At the HSE06 level, NTa2Zr in P4/nmm shows a DOS within ~0.2 eV of EF of 0.439 states/eV per atom.

According to PBEsol, Al3Ge2Mg3Pd in P-62m has a lowest optical-branch frequency at the BZ center (negative for an imaginary mode) of 112.5 cm^-1.

At the HSE06 level, the (11-20) surface of Fe2PtNi in R-3m (3.9 Å film) (remark: doubtful: it includes the strain energy of another functional's geometry) shows a γ_surf of 1.7 J/m².

According to r2SCAN, Au8Ga2Mg in P-1 has an a-axis length of 4.008 Å, a b lattice parameter of 6.633 Å and a c-axis lattice parameter of 7.881 Å.

At the HSE06 level, La substituting for Ba in Ba2Au3AgGa4 in C222 (1 in 6) shows an energy of substitution of -0.7 eV.

At the PBEsol level, a FeNiPt2(100) slab in I-4m2 (5.6 Å thick) shows a magnetic moment per atom of 1.1 μB per atom.

At the TASK level, a neutral C vacancy (next to 4 Nb and 2 Ti) in Ti5Nb3C2N6 in Pm (32-atom cell) shows a DOS within ~0.4 eV of EF of 0.383 states/eV per atom.

At the r2SCAN level, Cl2INa in P6_3/mmc shows a calculated direct gap Eg,dir of 1.581 eV.

According to PBEsol, a Nb4Pt(100) slab in C2/m (19.9 Å thick) has an electron work function of 3.7 eV.

At the SevenNet-l3i5 (machine-learned potential) level, a neutral As vacancy (V_{As}) (site 1 of 2) in As2Nb5P4Ta in Cm (36-atom cell, μi = μi(pure element)) shows a formation enthalpy of 2.9 eV.

At the PET-MAD-S 1.6 (machine-learned potential) level, a neutral Pd-on-Mg antisite defect (Pd_{Mg}) in AsMgPd2 in Pnma (32-atom cell, μi = μi(pure element)) shows a formation enthalpy of 1.2 eV.

According to r2SCAN, Ba incorporated on the Sr sublattice (Ba_{Sr}) (9-fold site) in Ge2Sr in Pnma (1 of 8 replaced) has an energy of substitution of 0.0 eV.

According to MACE-MPA-0 (machine-learned potential), CoRh8 in I4/mmm (remark: not the ground state; without LO-TO splitting) has a top zone-centre optical mode of 209 cm^-1.

At the HISS+SOC level, Lu incorporated on the Bi sublattice (Lu_{Bi}) in skippenite (Bi2Se2Te) (25% Lu-doped) shows a calculated widest DOS gap near the Fermi level EF of 0.649 eV and a calculated gap between the highest occupied and lowest unoccupied levels of 0.649 eV. In the lab, undoped Bi2Se2Te (alloy, R-3m) shows a band gap of 0.25 eV (ARPES at 10-80 K).

According to r2SCAN, a neutral Ga vacancy (V_{Ga}) (next to 1 N) in As4Ga5N in Imm2 (30-atom cell, μi = μi(pure element)) has a formation enthalpy of 3.5 eV.

At the r²SCAN+rVV10 level, a neutral Ni-on-P antisite defect (Ni_{P}) in MnNi5P in P4/mmm (28-atom cell, μi = μi(pure element)) shows a formation enthalpy of 3.8 eV.

At the HSE06 level, a neutral Al vacancy (V_{Al}) (site 2 of 6) in Al6As3P2Sb in Pmm2 (supercell size: 24 atoms) shows a calculated widest DOS gap near the Fermi level EF of 1.040 eV and a calculated gap between the highest occupied and lowest unoccupied levels of 0.000 eV.

According to r²SCAN-L, Cr incorporated on the Si sublattice (Cr_{Si}) in CaIrO3-type MgO3Si (8.33% Cr-doped) has a cell spin magnetic moment of 2 Bohr magnetons and a maximum spin magnetic moment on a single atom of 1.956 Bohr magnetons.

At the LDA level, Au incorporated on the Ge sublattice (Au_{Ge}) in C11b Ge2Mo (1 of 18 replaced) shows a DOS within ~0.4 eV of EF of 0.393 states/eV per atom.

According to r2SCAN, an ordered Cd0.8Zn0.2S0.6Se0.4(010) slab in Cm (4.1 Å thick) has a VBM depth below vacuum of 6.1 eV.

At the SG4 level, Ag substituting for Pt (11-fold site) in Pt7ZnSi2 in I4/mmm (1 in 21) shows a DOS within ~0.4 eV of EF of 0.387 states/eV per atom.

According to LDA, La3Se4 in I-43d has a DOS within ~0.4 eV of EF of 0.722 states/eV per atom.

At the HISS level, a Fe8Zn(110) slab in I4/mmm (11.9 Å thick) shows a DOS within ~0.2 eV of EF of 0.298 states/eV per atom, a spin polarization near the Fermi level of -23.48 % and a maximum spin magnetic moment on a single atom of 3.363 Bohr magnetons.

At the PET-OMAD-S (machine-learned potential) level, a neutral Ba vacancy in Ba3Au4 in R-3 (28-atom cell, Au-rich) shows a formation enthalpy of 0.4 eV.